At the r²SCAN+rVV10 level, CaSb₄Te₄ in P3̄m1, No. 164 shows a cell volume per atom of 32.4 Å³/atom. At the r2SCAN meta-GGA level, alpha-iron disilicide shows a cell volume per atom of 12.2 Å³/atom. Experiment gives FeSi2 (P4/mmm) a volume of 12.88 Å³/atom (diffraction).